Simulation summary

Experiment gives MnO2 (P42/mnm) an ordered moment of 2.34 μB (for Mn). Experiment gives MnO2 (pyrolusite, P42/mnm) a band gap of 0.25 eV. We ran r2SCANh on spinel MnO2 (remark: not the ground state) and found that its computed widest DOS gap near the Fermi level E_F is 2.689 eV, its computed HOMO-LUMO energy gap ΔE_HL is 2.689 eV and its maximum site-projected spin moment is 2.780 μB.

Experiment gives undoped GeBi2Te4 (R-3m) a band gap of 0.18 eV. We ran r2SCAN+rVV10 on Ag on the Bi site (AgBi) in GeBi2Te4 (R-3m, #166) (1 in 8) and found that its computed widest DOS gap near the Fermi level E_F is 0.818 eV and its computed HOMO-LUMO energy gap ΔE_HL is 0.000 eV.

We ran DD-RSH-CAM on In on the Ti site (InTi) in TiSi5C6 (R3, #146) (1 in 4) and found that its computed widest DOS gap near the Fermi level E_F is 1.924 eV, its computed HOMO-LUMO energy gap ΔE_HL is 0.770 eV, its cell spin magnetic moment is 1 μB and its maximum site-projected spin moment is 0.306 μB.

When Si on the Ge site (SiGe) (site 3 of 3) in SnGe3O8 (Pmmm, #47) (1 in 9) is calculated with M06-2X, the computed widest DOS gap near the Fermi level E_F is 7.747 eV and the computed HOMO-LUMO energy gap ΔE_HL is 7.747 eV.

We ran HSE06+D3(BJ) on O1-NiO2 and found that its computed widest DOS gap near the Fermi level E_F is 2.740 eV and its computed HOMO-LUMO energy gap ΔE_HL is 2.740 eV.

We ran rMS-RPBEl on a neutral Sr vacancy defect (Va_Sr) in SrAgVO4 (P21/m, #11) (28-atom cell) and found that its computed widest DOS gap near the Fermi level E_F is 2.349 eV and its computed HOMO-LUMO energy gap ΔE_HL is 0.133 eV.

When ZrGeO4 (I41/a, #88) is calculated with HSE, the computed widest DOS gap near the Fermi level E_F is 5.777 eV and the computed HOMO-LUMO energy gap ΔE_HL is 5.777 eV.

We ran HSE on a sheet of InGa3Se4 and found that its computed widest DOS gap near the Fermi level E_F is 2.586 eV and its computed HOMO-LUMO energy gap ΔE_HL is 2.586 eV.

When neutral Al on the As site (AlAs) in Al4AsSb3 (P3m1, #156) (72-atom cell) is calculated with HSE, the computed widest DOS gap near the Fermi level E_F is 0.313 eV, the cell spin magnetic moment is 2 μB and the maximum site-projected spin moment is 0.123 μB.

When Se on the S site (SeS) (site 4 of 8) in CdZnS2 (Pm, #6) (1 in 16) is calculated with TPSSh, the computed widest DOS gap near the Fermi level E_F is 2.121 eV and the computed HOMO-LUMO energy gap ΔE_HL is 2.121 eV.

We ran HSE on Ge substituting for Bi in Sr3Bi2 (P-3m1) (1 in 12) (remark: doubtful) and found that its computed widest DOS gap near the Fermi level E_F is 0.211 eV.

In experiments on undoped Sr2InSbO6 (P21/c), the band gap is 4.2 eV (powder, diffuse reflectance). When P on the O site (PO) (3-fold site) in Sr2InSbO6 (C2/m, #12) (1 in 18) is calculated with DD-PBE0, the computed widest DOS gap near the Fermi level E_F is 2.285 eV, the computed HOMO-LUMO energy gap ΔE_HL is 2.285 eV, the cell spin magnetic moment is 1 μB and the maximum site-projected spin moment is 0.492 μB.

When Bi on the Te site (BiTe) (site 1 of 2) in Ge4SSeTe2 (R3m, #160) (1 in 8) is calculated with r²SCAN, the computed widest DOS gap near the Fermi level E_F is 0.211 eV and the computed HOMO-LUMO energy gap ΔE_HL is 0.000 eV.

We ran HSE on a neutral O vacancy defect (VO) (site 6 of 7) in K2Cu3Ge5O14 (P-1, #2) (48-atom cell) and found that its computed widest DOS gap near the Fermi level E_F is 2.465 eV, its computed HOMO-LUMO energy gap ΔE_HL is 2.465 eV, its cell spin magnetic moment is 6 μB and its maximum site-projected spin moment is 0.760 μB.

We ran HSE on the neutral Cl self-interstitial (Cl_i) in RbCaVCl6 (P312, #149) (27-atom cell) (remark: doubtful) and found that its computed widest DOS gap near the Fermi level E_F is 1.851 eV.

As measured, undoped ZnAl2Se4 (I-4) has a band gap of 3.68 eV (single crystal, 10 K, direct, from A exciton series limit, E||c, excitonic reflection spectra). When Sn on the Al site (SnAl) in ZnAl2Se4 (I41/amd, #141) (1 in 8) is calculated with HSE, the computed widest DOS gap near the Fermi level E_F is 0.944 eV and the computed HOMO-LUMO energy gap ΔE_HL is 0.000 eV.